Simulation summary

Janus SnSSe (P3m1), under +0.75% of biaxial strain in the (0001) plane by LDA -> computed largest energy gap near the Fermi level 0.515 eV, computed HOMO-LUMO gap 0.515 eV; vs experiment: SnSSe (alloy, P-3m1): band gap = 1.59 eV (nanostructure, diffuse reflectance)
ordered In₀.₆Al₀.₄P₀.₂As₀.₈ (Cm) by HSE06@PBE -> computed largest energy gap near the Fermi level 1.182 eV, computed HOMO-LUMO gap 1.182 eV
In2SeS (P-6m2) by PBE+D3(BJ) -> computed largest energy gap near the Fermi level 0.544 eV, computed HOMO-LUMO gap 0.544 eV
ScSi₂TaO₈ (I4̄m2) by HSEsol -> computed largest energy gap near the Fermi level 5.122 eV, computed HOMO-LUMO gap 5.122 eV
ordered W₀.₅Mo₀.₅SSe (P6̄m2), Se_S (q = 0), supercell of 24 atoms by HSE -> computed largest energy gap near the Fermi level 1.448 eV, computed HOMO-LUMO gap 1.448 eV; vs experiment: W0.5Mo0.5SSe (alloy, P63/mmc): optical gap = 1.74 eV (nanostructure, UV-Vis absorbance)
CaSeS (Cc), neutral Se vacancy, 24-atom cell by HSE06@PBE -> computed largest energy gap near the Fermi level 1.690 eV, computed HOMO-LUMO gap 1.690 eV
MgO, Au_Mg, Au doping level: 6.25% by r²SCAN -> computed largest energy gap near the Fermi level 1.770 eV, computed HOMO-LUMO gap 0.928 eV; vs experiment: undoped MgO (Fm-3m): band gap = 7.8 eV (direct)
ordered GaTe₀.₅Se₀.₅ (P6̄m2), Seᵢ (q = 0), supercell of 32 atoms by PBE+D3(BJ) -> computed largest energy gap near the Fermi level 0.411 eV, computed HOMO-LUMO gap 0.411 eV; vs experiment: GaTe0.5Se0.5 (alloy, monoclinic, C2/m): band gap = 1.8 eV (nanostructure, photoluminescence)
ordered AgGaTe₀.₅Se₁.₅ (Fmm2), Mg_Ga, substituted fraction x = 1/8 by r²SCAN -> computed largest energy gap near the Fermi level 0.228 eV, computed HOMO-LUMO gap 0.000 eV
double perovskite Cs2AgInF6 (Fm-3m), O substituting for F, 8.33% O by GGA-PBEsol -> computed largest energy gap near the Fermi level 1.578 eV, computed HOMO-LUMO gap 0.000 eV
SnPbSc₂O₆ (R3), Hᵢ (q = 0), supercell of 30 atoms by r²SCAN -> computed largest energy gap near the Fermi level 1.573 eV, computed HOMO-LUMO gap 0.000 eV
LiCuIn2Se4 (I-4) by r²SCAN+D3(BJ)-ATM -> computed largest energy gap near the Fermi level 0.699 eV, computed HOMO-LUMO gap 0.699 eV; vs experiment: LiCuIn2Se4 (alloy, I-42d): band gap = 1.5 eV